Computed values

CsCaZnCl5 (P-1) by r2SCAN+rVV10 -> crystallographic density Dx 3.09 g/cc, signed distance to the hull of all other phases (positive above) -1 meV/atom, cohesive energy Ec 3.62 eV atom⁻¹
orthorhombic Cr2Si5O12 (No. 21) by r2SCAN+U -> mean atomic volume 14.2 Å3/atom
Li5AsTe (P63/mmc) by r2SCAN+rVV10 -> magnetic moment 0.00 μB per atom
Tm2Si2O7 (C2/m) by DFT (PBE) -> mean atomic volume 12.9 Å3/atom; vs lab value: volume 12.69 Å³/atom (293 K, diffraction)
orthorhombic TiPdF8 (No. 44) by DFT (PBE) -> E_form -2.25 eV atom⁻¹
Sr2VWO6 (I4/m) by HSE06 hybrid DFT -> mean atomic volume 12.4 Å3/atom
orthorhombic TaTlCs2S4 (No. 39) by HSE06 hybrid DFT -> calculated smallest valence-to-conduction band separation at the same k-point 3.55 eV
tetragonal NiTiH (No. 123) by r2SCAN meta-GGA -> magnetic moment 0.42 μB per atom
orthorhombic Pt2BaRb2Te4 (No. 71) by HSE06 hybrid DFT -> calculated smallest valence-to-conduction band separation at the same k-point 1.51 eV
Ca2NiWO6 (P21/c) by DFT (PBE) -> highest magnetic moment on any atom 1.53 Bohr magnetons, spontaneous magnetization 0.00 T, energy by which FM order is favored over the best competing order -35 meV per magnetic atom; vs lab value: ordered moment 1.94 μB (for Ni, at 10 K, by neutron diffraction, on a powder)
NiAs-type chromium antimonide by r2SCAN meta-GGA -> highest magnetic moment on any atom 3.24 Bohr magnetons, spontaneous magnetization 0.00 T, absolute DOS spin polarization at EF 0.0 %, energy by which FM order is favored over the best competing order -80 meV per magnetic atom; vs lab value: ordered moment 2.7 μB (hexagonal, for Cr, neutron diffraction)
hexagonal Mn2CuBa3O9 (No. 194) by r2SCAN meta-GGA -> E_form -2.21 eV atom⁻¹